Computed values

HSE06@PBE run on Sr2AlTaO6 (strontium aluminum tantalate) (#123) finished: calculated band gap = 2.96 eV
WC run on hexagonal gallium mononitride, +5.4% shear strain between [0001] and [11-20] finished: calculated band gap = 1.49 eV [measured: unstrained GaN (wurtzite, P63mc): band gap = 3.5 eV]
DFT (PBE) run on wurtzite zinc telluride finished: calculated band gap = 1.14 eV [measured: ZnTe (P63mc): band gap = 2.3 eV (nanostructure, micro-photoluminescence of single nanowires at room temperature)]
DFT (PBEsol) run on Ba2CaTeO6 (#87) (remark: doubtful) finished: calculated band gap = 3.35 eV